First-principles data

We ran B3LYP on L12 ScRh3 and found that its formation energy from the elements is -0.8 eV atom⁻¹. Experimentally, ScRh3 (Pm-3m) has a formation enthalpy of -207 kJ/mol (give or take 0.015, by direct synthesis calorimetry).
We ran r²SCAN+rVV10 on tetragonal europium iridium silicide (EuIr2Si2) (space group I4/mmm) and found that its formation energy from the elements is -1.1 eV atom⁻¹.